DFT results

formula, symmetry, system, theory, result, observed
C18H18Cl2N2O2, P-1, -1% (010) biaxial strain, r2SCAN+D3(BJ), mean electron mass 3.42 electron masses, -
C3H6N6O5, P2_1/c, -, r2SCAN+D3(BJ), volume 9.4 Å³ per atom, "volume 9.64 Å³/atom (173 K, diffraction)"
Pb2SnZnS4, Pm, under 8 GPa, r²SCAN, hole mass (harmonic mean over directions) 0.400 m_e, -
AgSc2CSn, P4/mmm, -, PBEsol, reflectance at 589 nm 44.80 %; refractive index at 589 nm 3.072; extinction coefficient at 589 nm 2.384; refractive index at 193 nm 1.453; extinction coefficient at 193 nm 1.683, -
Hf2PtS4Te2, P3m1, -, r2SCAN+D3(BJ), density of states within about 0.2 eV of the Fermi level 0.136 states/eV per atom, -
stannous sulfide, Cmcm, same cell size and shape as ZnS, r2SCAN+rVV10, mean distance to the nearest neighbour 2.595 Å; mean distance from the Sn site to its 5 nearest neighbours 2.638 Å, -
elemental nitrogen, Cmcm, under 3 GPa, B1WC, calculated band gap 8.42 eV, "N2 (Pa-3): optical gap 8.5 eV (film, 6 K, VUV absorption)"
scandium oxide fluoride, Pmmn, -, DSH, calculated smallest direct gap 8.571 eV, -